Relaxed structures from a DFT study of GaP (F-43m) with Be on 3.12% of the Ga sites (7.7×10²⁰ cm⁻³); periodic array of neutral dopants, at the undoped r2SCAN lattice

They can include metastable forms, forms that only their symmetry keeps from distorting, and reference structures, such as a clean host or a free molecule. Many lattices were held, and may come from another functional.

A doped cell (1 Be, 31 Ga and 32 P atoms), relaxed in r2SCAN on the undoped crystal's lattice:
64
Lattice="10.904 0 0 0 10.904 0 0 0 10.904" pbc="T T T"
Be 0 0.002 0.001
Ga 5.455 0.004 0.003
Ga 2.689 2.689 0.022
Ga 0.003 5.456 0.002
Ga 5.452 5.453 0.003
Ga 8.217 8.217 0.025
P 1.28 1.281 1.28
P 9.625 9.626 1.282
P 6.826 1.365 1.364
P 4.077 4.079 1.358
P 9.544 4.084 1.362
P 1.363 6.828 1.363
P 6.826 6.828 1.359
P 4.082 9.546 1.362
Ga 2.688 0.022 2.689
Ga 0.021 2.689 2.689
Ga 5.451 2.723 2.722
Ga 2.72 5.452 2.722
Ga 8.184 5.455 2.723
Ga 5.452 8.185 2.722
Ga 10.883 8.218 2.691
Ga 8.217 10.885 2.691
P 4.077 1.358 4.079
P 9.544 1.362 4.084
P 1.356 4.079 4.079
P 6.818 4.089 4.089
P 4.088 6.818 4.089
P 9.548 6.828 4.081
P 1.362 9.545 4.084
P 6.826 9.55 4.079
Ga 0.002 0.003 5.456
Ga 5.452 0.002 5.453
Ga 2.721 2.723 5.452
Ga 8.184 2.722 5.455
Ga 0.001 5.453 5.454
Ga 5.455 5.454 5.453
Ga 2.722 8.184 5.455
Ga 8.184 8.186 5.452
P 1.364 1.363 6.827
P 6.826 1.358 6.827
P 4.09 4.089 6.817
P 9.548 4.08 6.828
P 1.358 6.826 6.827
P 6.818 6.818 6.818
P 4.08 9.548 6.828
P 9.544 9.546 6.825
Ga 8.217 0.024 8.217
Ga 5.454 2.723 8.185
Ga 10.885 2.691 8.218
Ga 2.724 5.454 8.184
Ga 8.185 5.454 8.185
Ga 0.023 8.217 8.216
Ga 5.454 8.185 8.186
Ga 2.691 10.883 8.218
P 4.083 1.363 9.545
P 1.363 4.084 9.545
P 6.827 4.081 9.549
P 4.08 6.828 9.549
P 9.545 6.826 9.546
P 6.825 9.546 9.546
P 9.626 1.282 9.626
P 1.28 9.626 9.625
Ga 8.218 2.692 10.883
Ga 2.69 8.219 10.882
